Ti2NbMo5 in No. 139, neutral Nb_{Mo} center (next to 8 Mo), periodic cell with 32 atoms; rVV10; electronic DOS in a window of about ±0.4 eV centered on the Fermi energy: 1.047 states/eV per atom
SrRu2Ge2 in I4/mmm; HSEsol; theoretical E_gap: 0.0 eV
beta-TeO3; HSE06; theoretical Eg^dir: 3.015 eV
ε-FeSi in No. 198, Cu_{Si} center, 1 out of 16; PBEsol+SOC (remark: doubtful: the moment doesn't fit the electron count, so bands are partly filled on this k-mesh); cell spin magnetic moment: 15.18 Bohr magnetons; maximum site-projected spin moment: 1.623 Bohr magnetons; maximum absolute local orbital moment: 0.052 Bohr magnetons
SnPtS3Se in No. 8, As_{Se} center (next to 3 Sn), 1 out of 6; vdW-DF-cx; theoretical widest DOS gap near the Fermi level EF: 0.871 eV; theoretical gap between the highest occupied and lowest unoccupied levels: 0.000 eV
LaZnAl in No. 12; r2SCAN+D3(BJ); average volume per atom: 23 Å³/atom
RuAl2 in No. 70, Sb_{Al} center, 1 out of 16; r2SCAN (remark: doubtful: the moment doesn't fit the electron count, so bands are partly filled on this k-mesh); cell spin magnetic moment: 1.868 Bohr magnetons; maximum site-projected spin moment: 0.299 Bohr magnetons
SrPdMnGe2 in No. 119; vdW-DF-C09; electronic DOS in a window of about ±0.4 eV centered on the Fermi energy: 0.538 states/eV per atom; spin polarization around the Fermi energy: 12.58 %; maximum site-projected spin moment: 3.310 Bohr magnetons
TaWC2 in P-6m2, (11-20) surface, 4.4 Å film; HSE06 (remark: doubtful: it includes the strain energy of another functional's geometry); E_surf: 3.5 J/m2
ScNi2Sb(110) surface in No. 225, 6.5 Å thick layer; r2SCAN; WF: 4.0 eV
GaSe2 in No. 2, free-standing 2D crystal, 4-layer; r2SCAN+D3(BJ); average electron effective mass: 0.29 m0
Ba2HfNbO6 in No. 225; MACE-MPA-0 (machine-learned potential); GH: 79.74 GPa; Hill-averaged Young's modulus: 203.9 GPa; C11: 285.6 GPa; C12: 87.69 GPa; C44: 69.00 GPa; isotropic Poisson ratio (VRH): 0.279
FeIr7 in No. 139, Mn_{Fe} center, 1 out of 4; HSE06 (remark: doubtful); cell spin magnetic moment: 0.800 Bohr magnetons
Mo2P3 in No. 187, As_{P} center (6-fold site), 1 out of 21; LDA (remark: doubtful: it includes the strain energy of another functional's geometry); energy of substitution: 1.0 eV
SrBiAs(001) surface in No. 63, 4.3 Å thick layer; HSE06; theoretical E_gap: 0.0 eV
In6AsP5 in No. 157; GFN1-xTB (tight binding); speed of sound (longitudinal, polycrystalline): 4.496 km s⁻¹; transverse sound velocity vt of the polycrystalline aggregate: 2.202 km s⁻¹; Debye temperature derived from elastic moduli: 245.9 K
Ti4GaSn in No. 187, Ge_{Ga} center, 1 out of 6; r2SCAN+SOC (remark: doubtful: it includes the strain energy of another functional's geometry); energy of substitution: -0.4 eV
Hf4RuRh3(100) surface in No. 139, 11.3 Å thick layer; PBEsol; E_surf: 1.8 J/m2
CaAlSi in I41md, Ge substituting for Si, 1 in 10; r2SCAN; cell parameter a: 4.244 Å; cell parameter along the c axis: 14.68 Å; avg. dopant–NN distance (3 neighbors): 2.471 Å; change in average atomic volume: 0.232 %
TlSbO3 in No. 148; r2SCAN; cell parameter a: 5.331 Å; cell parameter along the c axis: 22.30 Å [experimental value: a = 5.315, c = 21.514 Å (powder, X-ray diffraction)]
Ba2CaUO6(010) surface in No. 14, 9.1 Å thick layer; HSEsol; VBM depth below vacuum: 5.7 eV
V2GaC(11-20) surface in No. 166, 7.3 Å thick layer; BLYP (remark: doubtful: it includes the strain energy of another functional's geometry); E_surf: 2.0 J/m2
Cs2Pt2NiSe4 in No. 69; PET-OMat-S (machine-learned potential); E_f: -0.7 eV per atom
Ba5V5O14 in No. 164, Br_{V} center (site 1 of 3), 1 out of 5; r2SCAN; electronic DOS in a window of about ±0.4 eV centered on the Fermi energy: 0.340 states/eV per atom; spin polarization around the Fermi energy: 59.03 %; cell spin magnetic moment: 1 Bohr magnetons; maximum site-projected spin moment: 0.271 Bohr magnetons
ordered InP0.6Sb0.4 in No. 5, neutral V_{P} center (site 2 of 2), periodic cell with 40 atoms; r2SCAN; avg. 1NN radial relaxation around the defect (+ outward, − inward): -0.297 Å; max. displacement of host atoms: 0.595 Å
NiAs-type PdTe, Se_{Pd} center, 1 out of 16; r2SCAN-L (remark: doubtful: it includes the strain energy of another functional's geometry); energy of substitution: 1.6 eV
SrCa3Cu4 in P3m1, Ni substituting for Cu (site 2 of 4), 1 in 16; r2SCAN+rVV10; electronic DOS in a window of about ±0.4 eV centered on the Fermi energy: 0.586 states/eV per atom
Co2AuSn4 in No. 166, Cu_{Co} center, 1 out of 8; HSE06 (remark: doubtful: it includes the strain energy of another functional's geometry); energy of substitution: -0.6 eV
rock-salt SnSe in Fm-3m, Co substituting for Sn, 1 in 16; PBEsol (remark: doubtful: the moment doesn't fit the electron count, so bands are partly filled on this k-mesh); cell spin magnetic moment: 2.736 Bohr magnetons; maximum site-projected spin moment: 1.930 Bohr magnetons
ZrN in No. 139, neutral V_{Zr} center, biaxially strained by +1.6% in the (001) plane, cell of 32 atoms; PBEsol; avg. 1NN radial relaxation around the defect (+ outward, − inward): 0.073 Å; max. displacement of host atoms: 0.087 Å
CrI3 in R-3, sheet, 2 layers; HISS; VBM depth below vacuum: 6.7 eV
K3OBr(100) surface in No. 127, 10.9 Å thick layer; r2SCAN+D3(BJ)-ATM; E_surf: 0.4 J/m2